DFT results

BaCeN2 (R-3m, #166); DFT (r2SCAN); computed smallest direct band-gap energy Eg,dir 0.53 eV
ilmenite-type sodium niobate; hybrid DFT (HSE06); computed smallest direct band-gap energy Eg,dir 5.66 eV [observed: NaNbO3 (Pbcm): smallest direct gap = 4.45 eV (295 K, spectroscopic ellipsometry)]
phenacite-type LiZnAsO4; r2SCAN+rVV10; computed smallest direct band-gap energy Eg,dir 3.82 eV
CaPoO3 (Pnma, #62); hybrid DFT (HSE06); computed smallest direct band-gap energy Eg,dir 4.53 eV
gahnite (zinc aluminate); PBE0; computed smallest direct band-gap energy Eg,dir 6.72 eV; calculated density 4.62 g/cm3 [observed: density = 4.62 g/cm³ (gahnite, 298 K, specific gravity)]
Li2PdCl6 (P-31m, #162); hybrid DFT (HSE06); computed smallest direct band-gap energy Eg,dir 2.04 eV
TlCu3Se2 (C2/m, #12); hybrid DFT (HSE06); computed smallest direct band-gap energy Eg,dir 1.15 eV; calculated density 7.54 g/cm3
lanthanum oxybromide (Cmcm, #63); hybrid DFT (HSE06); computed smallest direct band-gap energy Eg,dir 5.51 eV [observed: LaOBr (P4/nmm): optical gap = 5.35 eV (powder, diffuse reflectance edge)]